| Formula | Symmetry | Case | Method | Remark | Result | expt. |
|---|---|---|---|---|---|---|
| tetragonal Mn-Co-Pt compound Mn₃Co₃Pt₂ | P4mm | +2.4% uniaxial strain along [110] | r2SCAN | not the ground state | magnetic moment per atom 2.27 μB/atom | - |
| monoclinic ordered Na₀.₅Li₀.₅VSe₂ | P2/m | - | MACE-MPA-0 (machine-learned potential) | - | G_Hill 18.56 GPa; Hill Young's modulus EH 48.70 GPa | - |
| zinc-blende aluminum monophosphide | - | +3% uniaxial strain along [001] | PBEsol | - | density ρ 2.332 g/cm³; mean nearest-neighbour distance 2.376 Å; minimum first-shell coordination distance d_min of P 2.376 Å; first-shell P bond distance (max.) 2.376 Å; mean ε_trans -0.978 % | unstrained AlP (zincblende, F-43m): density 2.38 g/cm³ |
| La6Mn4Pd13 | Im-3m | - | PBE | - | a-axis lattice constant 9.821 Å | - |
| Li | Fm-3m | - | PBEsol | - | density ρ 0.573 g/cm³; mean nearest-neighbour distance 3.052 Å; a-axis lattice constant 4.316 Å; minimum pair distance r_min around Li sites 3.052 Å | density 0.5445 g/cm³ (ccp, 78 K), a = 4.388 Å (γ, cF4, cold worked below 72 K) |
| trigonal sodium vanadium fluoride (Na₂VF₆) | P3̄1m | - | PET-OMat-S (machine-learned potential) | - | softest optical mode frequency at q = 0 (negative if unstable) 51.31 cm^-1 | - |
| K2NiF4-type dibarium stannate | - | +3% biaxial strain in the (001) plane | r2SCAN | - | calculated smallest direct gap 3.465 eV | - |
| PbGeSi14 | P-42m | - | PBEsol | - | ΔEf 0.09 eV/atom | - |
| orthorhombic GaSbTe₃ | Immm | - | LDA | - | density of electronic states g(E) within roughly 0.2 eV on either side of the Fermi level 0.390 states/eV per atom | - |
| Bi2CrO6 | I-42m | - | PBE | - | atomic volume 15.3 Å³/atom | - |
| Fe4PtNi3 | I4/mmm | on the lattice of Fe4CoNi3 | PBEsol | - | mean nearest-neighbour distance 2.475 Å; average of the 12 shortest interatomic distances from the Pt site 2.477 Å | - |
| monoclinic ordered WS₁.₂₅Se₀.₇₅ | Cm | Cm order with 45% unlike pairs | HSE06@PBE | - | calculated band-gap energy 1.30 eV | - |
| LaYNb2O8 | C2 | -1% uniaxial strain along [010] | PBE | - | calculated band-gap energy 3.77 eV | - |
| Hf₃TaS₃Se₅ | - | atomically thin sheet, +1% biaxial strain in its plane | revPBE | - | density of electronic states g(E) within roughly 0.2 eV on either side of the Fermi level 0.291 states/eV per atom | - |
| trigonal ordered In₀.₇₅Ga₀.₂₅Se₀.₅S₀.₅ | P3m1 | - | PBE+D3(BJ) | without LO-TO splitting | highest phonon wavenumber at q = 0 (without LO–TO splitting) 285 cm^-1 | - |
| tetragonal ordered W₀.₇₅Mo₀.₂₅O₃ | I4mm | -1.6% uniaxial strain along [110] | r2SCAN | - | atomic volume 14.0 Å³/atom | - |
| Mo2SSe3 | P3m1 | - | r2SCAN | - | calculated band-gap energy 0.77 eV | - |
| MoTe2 | - | sheet, -1% biaxial strain in its plane | LDA | - | ionization potential 5.06 eV | - |
| orthorhombic In-Sn compound In₃Sn | Cmmm | +1.5% biaxial strain in the (010) plane, other dimensions held | LDA | - | density of electronic states g(E) within roughly 0.2 eV on either side of the Fermi level 0.448 states/eV per atom; average Fermi velocity 10.06 10⁵ m/s; total energy per atom referenced to zero strain 4.083 meV per atom; mean in-plane stress (negative in compression) 1.702 GPa | - |
| monoclinic lithium nickel titanium oxide (Li₂Ni₂TiO₅) | C2 | - | r2SCAN | - | highest spin magnetic moment among all atomic sites 1.630 μB | - |
| tetragonal lanthanum palladium germanide (LaPd₂Ge₂) | I4/mmm | - | r2SCAN | doubtful: it includes the strain energy of another functional's geometry | ΔEf -0.89 eV/atom | - |
| HfTiO4 | P21/m | -1.2% biaxial strain in the (010) plane | PBE | doubtful | hole effective mass (harmonic mean over directions) 1.811 mₑ | - |
| zinc-blende SiGe | F-43m | - | PBE | - | calculated smallest direct gap 1.306 eV | - |
| cubic double perovskite strontium chromium rhenium oxide | - | - | PBE | doubtful | magnetic moment per atom 0.10 μB/atom | Sr2CrReO6 (Fm-3m): saturation moment per atom 0.129 μB (film, magnetometry) |
| monoclinic ordered Cd₀.₆Hg₀.₂Mg₀.₁Zn₀.₁Te | Pm | -1% biaxial strain in the (001) plane | PET-MAD-S 1.6 (machine-learned potential) | - | atomic volume 34.0 Å³/atom | - |
| monoclinic CSiO₄ | C2 | - | PBE | - | density ρ 2.618 g/cm³; mean nearest-neighbour distance 1.446 Å; a-axis lattice constant 4.465 Å; unit-cell parameter b 7.973 Å; unit cell dimension c 7.434 Å; conventional unit cell angle β 93.47 degrees | - |
| orthorhombic Co-Ni-Ti compound Co₃NiTi₂ | Amm2 | - | EAM (force field) | - | G_Hill 46.75 GPa; Hill Young's modulus EH 126.4 GPa; Poisson's ratio (Voigt–Reuss–Hill average) 0.352; aggregate compressional wave velocity VP 5.400 km/s; transverse elastic wave velocity in the polycrystal 2.582 km/s; θD^el 367.0 K | - |
| HfScW2Mo2 | Imm2 | - | PET-MAD-S 1.6 (machine-learned potential) | - | bulk modulus B0 165 GPa | - |
| monoclinic ordered Hf₀.₅Ti₀.₅WO₄ | Pm | at 8 GPa | rSCAN | - | calculated band-gap energy 0.00 eV | - |
| rhombohedral aluminum(III) oxide | R3m | -1.5% uniaxial strain along [11-20] | PBE | - | total energy per atom referenced to zero strain 1.712 meV per atom; stress along the uniaxial loading direction (positive for tension) -3.797 GPa | - |
| Pb2HfZrO6 | P4/mmm | - | MACE-MPA-0+D3(BJ) (machine-learned potential) | - | ΔEf -2.68 eV/atom | - |
| CuPt-ordered InGaAs2 | R3m | -1.5% biaxial strain in the (0001) plane | PBE | - | atomic volume 26.1 Å³/atom | - |